Computed values

| Formula | Space group | System | Theory | Mean atomic volume [Å³ per atom] | experiment |
|---|---|---|---|---|---|
| Mn3PbGe2 | P6/mmm, No. 191 | - | LDA | 15 | - |
| Cu2CdGeSe2Te2 | Fmm2, No. 42 | uniaxial [100] strain of -0.8% | GGA-PBEsol | 25 | - |
| In3GaSb4 | I-42m | -1% uniaxial strain along [110] | r²SCAN | 33 | - |
| Y4GaAlN6 | C2/m, No. 12 | - | PET-OMat-S (machine-learned potential) | 13 | - |
| CoAl6Ge2 | P-6, No. 174 | - | MACE-MPA-0 (machine-learned potential) | 16 | - |
| Nb2InSn3 | Fdd2 | - | GGA-PBEsol | 22 | - |
| Mo2RhNi | Pmmn, No. 59 | (001)-plane biaxial strain: +2.25% | MACE-MPA-0 (machine-learned potential) | 14 | - |
| stannite Cu2HgSiTe4 | - | - | r²SCAN | 28 | - |
| Ag7Au | C2/m, No. 12 | - | HISS | 18 | - |
| ordered Zr0.8Ti0.2N | C2/m, No. 12 | - | SevenNet-0 (machine-learned potential) | 14 | - |
| ZrIr2Pd | P4/mmm, No. 123 | - | OFR2 | 15 | - |
| In2Al4Sb3As3 | P3m1, No. 156 | - | optPBE-vdW | 29 | - |
| Sn4Zn4Te3Se5 | Cmm2, No. 35 | Cmm2-ordered, unlike-pair fraction 58% | r²SCAN+rVV10 | 28 | - |
| KScS2 | C2, No. 5 | - | PET-MAD-S 1.6 (machine-learned potential) | 35 | KScS2 (R-3m): volume 22.76 Å³/atom (292 K, diffraction) |
| ordered InBr1.5I1.5 | P-6, No. 174 | at 3 GPa | PBEsol+D3(BJ) | 29 | - |
| Zr5Cu2In | I4/mmm, No. 139 | - | GGA-PBEsol | 19 | - |
| Ca2Co2N3 | C2/m | at 15 GPa | GGA-PBEsol | 11 | - |
| AgMnTiS4 | Imma, No. 74 | - | MACE-MPA-0 (machine-learned potential) | 20 | - |
| Na2InBiI6 | R3, No. 146 | (0001)-plane biaxial strain: -1% | HSE06 | 42 | - |
| Si5C | P2/m | -1.5% biaxial strain in the (001) plane | Tersoff (force field) | 16 | - |
| CdIn4P4S | R3m, No. 160 | - | GGA-PBEsol | 25 | - |
| ZnSbSe2I | C2/m | - | GGA-PBEsol | 25 | - |
| Hf2TiS4Se2 | Cm, No. 8 | (001)-plane biaxial strain: +0.5% | rev-vdW-DF2 | 22 | - |
| Ca5PdCd4 | P4/mmm, No. 123 | - | r²SCAN | 26 | - |